Within rev-vdW-DF2, Ga2InB3As6 (R3, no. 146) (external pressure of 3 GPa) is found to have a V/N of 17.9 A^3/atom.
anatase-type SnO2 (I41/amd) was studied in LDA (VWN), where its reciprocal of the direction-averaged inverse hole effective mass equals 3.468 m_e.
ordered Si2.5Ge0.5C2 (Cm, no. 8) was studied in PBE+D3 (remark: doubtful: it includes the strain energy of another functional's geometry), where its formation enthalpy equals 0.02 eV/atom.
Within LDA, Ca2TiPbO6 (Fm-3m) is found to have a reciprocal of the direction-averaged inverse hole effective mass of 1.158 m_e.
α-Fe (uniaxial strain ε = +1.5% along [110]) was studied in PBEsol (remark: doubtful), where its total energy per atom referenced to zero strain equals 1.704 meV atom⁻¹.
Within PBE+D3, ordered MgSn0.5Ge0.5O3 (R3, no. 146) is found to have a calculated VBM–CBM gap of 2.99 eV.
Ni2Ge (P63/mmc) (at 6 GPa) was studied in PBEsol, where its relative volume change equals -2.772 %.
Within LDA, a 2D sheet of GeIn2STe3 is found to have an average DOS within approximately ±0.2 eV of the Fermi level of 0.279 states/eV per atom and an average two-dimensional elastic modulus E2D of 86.11 N/m.
As measured, unstrained SiO2 (P42/mnm) has an optical gap of 8.75 eV (single crystal, 290 K, optical absorption threshold). Within PBE, beta-quartz SiO2 (-3% (10-10) biaxial strain) is found to have a calculated minimum direct band gap of 6.533 eV.
Within r2SCAN, Ge3SeTe2 (P-3m1, no. 164) is found to have a calculated minimum direct band gap of 0.228 eV.
In the lab, GeSb2Te4 (layered tetradymite-like, R-3m) shows a formation enthalpy of -79.14 kJ/mol (298 K, silver-saturated, extrapolated from 455-505 K, EMF of galvanic cells). Within LDA, GeSb2Te4 (R3m, no. 160) is found to have a formation enthalpy of -0.10 eV/atom.
When ScI3 (FeCl3 type, R-3) is measured, the formation enthalpy is -552 kJ/mol (298 K). ScI3 (P-31m, no. 162) was studied in PET-OMat-S+D3(BJ) (machine-learned potential), where its formation enthalpy equals -1.59 eV/atom.
Rb2OsCl3Br3 (Fmm2, no. 42) was studied in PBE, where its net magnetization equals 0.22 μB/atom.
Within LDA, LaScGaN3 (P3m1, no. 156) is found to have a calculated minimum direct band gap of 0.923 eV.
Measurements on PtSe2 (1T, P-3m1) find a band gap of 0.62 eV (film, bilayer, scanning tunneling spectroscopy). Within LDA, PtSe2 (P-3m1) (on the lattice of PtS2) is found to have a calculated VBM–CBM gap of 0.00 eV.
GeSi5 (C2/m, no. 12) (+2% strain along the [010] axis, no transverse cell relaxation) was studied in PBEsol, where its total energy per atom referenced to zero strain equals 4.406 meV atom⁻¹ and its uniaxial stress (+ tensile, − compressive) equals 3.397 GPa.
Within PET-MAD-S 1.6 (machine-learned potential), Ga2NP (R3m) is found to have a V/N of 15.6 A^3/atom.
KScTi2O6 (Amm2, no. 38) was studied in SevenNet-0 (machine-learned potential), where its V/N equals 12.2 A^3/atom.
A 2D sheet of ordered InSbSe0.5Te2.5 was studied in PBE (remark: doubtful), where its work function φ equals 4.97 eV.
FeNiB2 (Pmc21, no. 26) was studied in r2SCAN (remark: doubtful), where its average DOS within approximately ±0.2 eV of the Fermi level equals 0.162 states/eV per atom.
Within PBEsol+D3(BJ), RbCaInP2 (P-4m2, no. 115) (-2.4% (001) biaxial strain) is found to have a total energy per atom referenced to zero strain of 8.963 meV atom⁻¹ and a ⟨σ∥⟩ (tension positive) of -1.867 GPa.
Within PBEsol, ordered Ta0.5Nb0.5N (Imm2, no. 44) (-3% (100) biaxial strain) is found to have a V/N of 10.2 A^3/atom.
A sheet of WSSe (-1.2% biaxial strain in its plane) was studied in r2SCAN, where its total energy per atom referenced to zero strain equals 4.999 meV atom⁻¹ and its average in-plane stress σ2D (+ tensile, − compressive) equals -2.173 N/m.
ordered Mg0.5Zn0.5 (Pm-3m, no. 221) (external pressure of 5 GPa) was studied in LDA, where its V/N equals 15.2 A^3/atom.